Computed values

| compound | symmetry | case | functional | remark | result | measured |
|---|---|---|---|---|---|---|
| TaMo₃S₇Se | Cm, #8 | - | GFN1-xTB (tight binding) | - | DOS within ~0.4 eV of EF 0.431 states/eV per atom | - |
| Sr₃Fe₂O₄I₂ | I4/mmm, #139 | - | DFT-PBEsol | - | C13 10.79 GPa; C33 21.10 GPa; C44 9.54 GPa; largest single-site spin moment (m_max) 2.835 μ_B; Voigt-Reuss-Hill Poisson ratio ν_VRH 0.201; longitudinal sound velocity vl (polycrystalline) 3.330 km s⁻¹ | - |
| C16H6F4N2O2 | P21/c | at 2 GPa | r2SCAN+D3(BJ) | doubtful | hole effective mass (harmonic mean over directions) 3.850 m_e | - |
| Au₃InBi | P3m1, #156 | - | DFT-PBEsol | - | DOS within ~0.2 eV of EF 0.348 states/eV per atom | - |
| TaFeGa₅ | P4/mmm, #123 | under biaxial strain of -1.5% in the (001) plane | PET-OMat-S (machine-learned potential) | - | average volume per atom 15.5 Å³/atom | - |
| B20 RhGe | - | - | SevenNet-l3i5 (machine-learned potential) | - | ΔEf -0.53 eV/atom | RhGe (Pnma): formation enthalpy = -113.8 kJ/mol (direct synthesis calorimetry) |
| CrAl3 | I4/mmm | +2% uniaxial strain along [001], other dimensions held | SOGGA11 | not the ground state | magnetic moment 0.47 μB per atom | - |
| cubic perovskite TlNiF₃ | Pm3̄m, #221 | under biaxial strain of -2% in the (110) plane | DFT-PBEsol | - | E(ε) − E(0) 5.008 meV/atom; average in-plane stress (σxx + σyy)/2 (tensile > 0) -3.097 GPa | - |
| NbS₂H | R3m, #160 | - | RPA@r2SCAN | - | ΔEf -0.99 eV/atom | - |
| Mg₂LaBiO₆ | R3, #146 | - | DFT-r2SCAN | - | bulk modulus 116 GPa | - |
| Ir₅Pt₃Ni₂ | Cm, #8 | ordering with Cm symmetry, 50% of pairs unlike | DFT-r2SCAN | - | calculated density 19.90 g/cm^3; mean nearest-neighbor separation 2.606 Å; lattice parameter a 21.76 Å; unit-cell edge length b 2.718 Å; lattice parameter c 4.706 Å; β angle of the conventional unit cell 93.99 deg | - |
| C₁₈H₁₆S₂ | P2₁/c, #14 | under an applied pressure of 4.5 GPa | r2SCAN+D3(BJ) | - | effective mass of electrons 2.24 m_e | - |